First-principles data

When Ba$_3$La$_8$AuF$_{32}$ [Cm, no. 8] is calculated with PBEsol, the formation energy is -3.83 eV atom⁻¹.
When HfTiO4 [P2/c] is calculated with r²SCAN+U, the formation energy is -3.58 eV atom⁻¹. Measurements on HfTiO4 (orthorhombic alpha-PbO2 type, disordered, Pbcn) find a formation enthalpy of -2034 kJ/mol (powder, 298 K, oxide-melt solution calorimetry with tabulated oxide enthalpies).
We ran r2SCAN on BaY$_2$O$_4$ [Pnma, no. 62] and found that its formation energy is -3.59 eV atom⁻¹.
When Sm2MnTiO6 [P21/c] is calculated with r²SCAN+U, the formation energy is -3.39 eV atom⁻¹.
We ran r²SCANh on Sc$_{16}$Mo$_7$TeO$_{48}$ [Fmmm, no. 69] and found that its formation energy is -3.02 eV atom⁻¹.
We ran HSEsol on Rb$_{16}$K$_7$AgRh$_8$Cl$_{48}$ [P-3m1, no. 164] and found that its formation energy is -1.62 eV atom⁻¹.
We ran r²SCAN+U on Mn$_3$O$_2$F$_4$ [P4$_2$/mnm, no. 136] and found that its formation energy is -2.55 eV atom⁻¹.
We ran revTPSS on ThCo$_2$Ni$_3$ [Cmmm, no. 65] and found that its formation energy is -0.26 eV atom⁻¹.
When Ca$_2$AlGe$_2$ [Immm, no. 71] is calculated with r2SCAN, the formation energy is -0.55 eV atom⁻¹.
We ran r2SCAN on TiTa$_5$C$_3$ [C2/m, no. 12] and found that its formation energy is -0.60 eV atom⁻¹.
When ScTa$_2$O$_6$ [P321, no. 150] is calculated with r2SCAN, the formation energy is -3.18 eV atom⁻¹.
We ran r²SCAN+rVV10 on NaIrSe$_2$ [P-3m1, no. 164] and found that its formation energy is -0.73 eV atom⁻¹.